Compound & Space group & System & Functional & Remark & Result & experimental value \\
\hline
yttrium tantalum oxide Y3TaO7 & Cmcm, orthorhombic & +6.75% shear, axes [001] and [100] & HSE & - & calculated direct band gap 5.045 eV; ΔE vs. the undeformed cell 19.61 meV/atom; shear stress σs 7.100 GPa & - \\
InGeP & P3m1, trigonal & -1.5% biaxial strain parallel to (0001) & B1WC & - & calculated direct band gap 0.951 eV & - \\
cesium rubidium potassium chloride CsRbK4Cl6 & C2/m, monoclinic & - & BEEF-vdW & - & calculated direct band gap 5.126 eV & - \\
cesium potassium hafnium selenide Cs2K2HfSe4 & C222, orthorhombic & - & LDA & - & calculated direct band gap 2.360 eV & - \\
Bi5SbS4Te5 & P3m1, trigonal & - & M06-2X & - & calculated direct band gap 2.950 eV & - \\
SrMn2O8 & P-3m1 & - & rVV10 & - & calculated direct band gap 1.462 eV & - \\
Cd4MgHgBe2Te8 & Imm2, orthorhombic & - & LDA & - & calculated direct band gap 0.704 eV & - \\
corundum-type Mg4Ta2O9 & - & - & B3LYP & - & calculated direct band gap 6.266 eV & - \\
magnesium zinc telluride MgZnTe2 & Pmn21, orthorhombic & ε = +3% along [100], all other strain components zero & HLE16 & - & calculated direct band gap 2.382 eV & - \\
Al6PAs5 & R3 & on the lattice of Ga6PAs5 & BLYP & - & calculated direct band gap 2.091 eV & - \\
intermetallic Cs3Bi & P63/mmc, hexagonal & same cell size and shape as Fr3Bi & r²SCAN & doubtful: the gap is so narrow that the bands may be crossed or inverted & calculated direct band gap 0.294 eV & - \\
Pb4Zn4Se7Te & P3m1 & - & GW (G0W0@r2SCAN) & - & calculated direct band gap 1.045 eV & - \\
inverse trirutile Cr2TeO6 & - & alternating spin-up and spin-down (100) planes & MS2 & - & calculated direct band gap 1.201 eV & - \\
C16H11N3 & P-1, triclinic & at 1 GPa & HSE06+D3 & - & calculated direct band gap 2.523 eV; reciprocal of the direction-averaged inverse hole effective mass 1.989 mₑ & - \\
CIN & R3m & at 2 GPa & HSE06+D3 & - & calculated direct band gap 5.608 eV; reciprocal of the direction-averaged inverse hole effective mass 2.074 mₑ & - \\
beta-acetonitrile (C2H3N) & Cmc21, orthorhombic & at 6 GPa & evGW0@PBEsol & - & calculated direct band gap 9.754 eV & - \\
AlBNP & C2/m, monoclinic & - & rev-vdW-DF2 & - & calculated direct band gap 1.593 eV & - \\
matlockite-type BaFBr & P4/nmm, tetragonal & - & GGA-PBEsol & - & calculated direct band gap 4.658 eV & band gap = 8.3 eV (excitation spectrum threshold) \\
skippenite (Bi2Se2Te) & - & (11-20) biaxial strain, ε∥ = +4.5%, ε⊥ = 0 & HSE06+D3 & - & calculated direct band gap 1.501 eV; reciprocal of the direction-averaged inverse hole effective mass 0.647 mₑ; ΔE vs. the undeformed cell 20.46 meV/atom; avg. in-plane stress (+ = tension) 1.983 GPa & unstrained Bi2Se2Te (alloy, R-3m): band gap = 0.25 eV (ARPES at 10-80 K) \\
Rb2ZrClBr5 & I4mm, tetragonal & - & r2SCAN0 & - & calculated direct band gap 4.965 eV; 50th-percentile optical transition energy 10.42 eV & - \\
Sn3PtS2Se6 & P2/m, monoclinic & - & r2SCANh & - & calculated direct band gap 1.333 eV & - \\
C10H8Br2Cl2N2Pd & P-1, triclinic & at 0.5 GPa & vdW-DF-C09 & - & calculated direct band gap 2.395 eV & - \\
zinc telluride ZnTe & P6422, hexagonal & -2% biaxial strain parallel to (10-10) & HSE & - & calculated direct band gap 1.251 eV; reciprocal of the direction-averaged inverse hole effective mass 0.208 mₑ; ΔE vs. the undeformed cell 7.594 meV/atom; avg. in-plane stress (+ = tension) -2.171 GPa & unstrained ZnTe (F-43m): band gap = 2.26 eV (298 K), hole mass = 0.65 m_e (298 K) \\
MgPb3S2Se2 & R-3m, rhombohedral & - & HSE & - & calculated direct band gap 1.096 eV; reciprocal of the direction-averaged inverse hole effective mass 0.205 mₑ & - \\